{"compound": "In2NaAgTe4", "space_group": "Fmm2", "method": "r²SCAN", "computed energy band gap [eV]": 0.66}
{"compound": "Pb4SSe2Te", "space_group": "R-3m", "system": "ordered, space group R3m, 40% unlike pairs", "method": "DSH+SOC", "computed energy band gap [eV]": 0.15}
{"compound": "CuCoO4", "space_group": "I41md", "method": "MS0", "computed energy band gap [eV]": 0.00}
{"compound": "Mn2Al2Si", "space_group": "P-3m1", "method": "mBEEF", "computed energy band gap [eV]": 0.00}
{"compound": "CaCu2HfS4", "space_group": "I222", "system": "at 3 GPa", "method": "HSE06", "computed energy band gap [eV]": 0.97}
{"compound": "Sr4Te3", "space_group": "R-3m", "system": "uniaxial [1-100] strain of -0.8%", "method": "HSE12", "computed energy band gap [eV]": 0.00}
{"compound": "AlIn5P4As2", "space_group": "P3m1", "system": "(11-20) plane strained biaxially by +3%, remaining dimensions unchanged", "method": "HSEsol", "computed energy band gap [eV]": 0.47}
{"compound": "titanium(IV) sulfide", "space_group": "P63mc", "method": "LDA", "computed energy band gap [eV]": 0.00, "expt.": "TiS2 (P-3m1): band gap 0.3 eV (give or take 0.1, an indirect gap, at an unstated temperature, by angle-resolved photoemission, on a nearly stoichiometric sample)"}
{"compound": "LiSr2CuO4", "space_group": "P4/mmm", "method": "GW (G0W0 from LDA)", "computed energy band gap [eV]": 1.91}
{"compound": "MgIn2SnAs4", "space_group": "P1", "method": "CAM-B3LYP", "computed energy band gap [eV]": 2.93}
{"compound": "ordered In0.5Ga0.5Bi", "space_group": "C2/m", "system": "+2.4% isotropic strain within the (001) plane", "method": "LDA", "computed energy band gap [eV]": 0.00}
{"compound": "AuSi4", "space_group": "Ccce", "method": "HSE03", "computed energy band gap [eV]": 0.00}
{"compound": "ZrCuNaSe3", "space_group": "Cmcm", "system": "using the NaCuZrS3 cell parameters", "method": "N12", "remark": "doubtful: the gap is so narrow that the bands may be crossed or inverted", "computed energy band gap [eV]": 0.09, "expt.": "unstrained ZrCuNaSe3 (Pnma): band gap 1.0 eV (powder, diffuse reflectance)"}
{"compound": "Pd6Zn2B", "space_group": "Fm-3m", "system": "using the Mg2Pd6B cell parameters", "method": "HSE06", "computed energy band gap [eV]": 0.00}
{"compound": "Ni3Ag2In", "space_group": "C2", "system": "at 10 GPa", "method": "HSE06", "computed energy band gap [eV]": 0.00}
{"compound": "CsCl-type iron monoaluminide", "system": "[001], [110] shear strain component = +1.5%", "method": "PBEsol+DMFT", "computed energy band gap [eV]": 0.00, "expt.": "unstrained FeAl (Pm-3m): band gap 0 eV (metallic, no gap)"}
{"compound": "Sc2CaTe4", "space_group": "I422", "system": "using the CaAl2Te4 cell parameters", "method": "HSE06", "computed energy band gap [eV]": 1.44}
{"compound": "C14H16P2S6", "space_group": "P-1", "system": "pressure: 4 GPa", "method": "r2SCAN+D3(BJ)", "computed energy band gap [eV]": 0.29}
{"compound": "Zn3Pb2S5", "space_group": "R3m", "system": "pressure: 6 GPa", "method": "HSE06", "computed energy band gap [eV]": 1.07}
{"compound": "CdPb6S7", "space_group": "I4/mmm", "system": "(001) plane strained biaxially by +1%, remaining dimensions unchanged", "method": "HSE06", "computed energy band gap [eV]": 1.30}
{"compound": "Mg3Sc2Ge", "space_group": "Pm", "system": "using the Sc2Pb3Ge cell parameters", "method": "HSE06", "computed energy band gap [eV]": 0.00}
{"compound": "SrCd5", "space_group": "F-43m", "method": "MS-PBEl", "computed energy band gap [eV]": 0.00}
{"compound": "double perovskite OsCuBa2O6", "system": "(001) plane strained biaxially by -4.5%, remaining dimensions unchanged", "method": "r²SCAN", "computed energy band gap [eV]": 0.00}
{"compound": "Nb3TaAsP3", "space_group": "Cm", "system": "-4.5% isotropic strain within the (001) plane", "method": "PBEsol", "computed energy band gap [eV]": 0.00}